Crystal	Space group	Theory	Volume [Å3/atom]	experiment
CrB-type TaB	-	GGA-PBE	11	volume = 11.21 Å³/atom (diffraction)
Ba₂P₇I	No. 11	r2SCAN+rVV10	27	-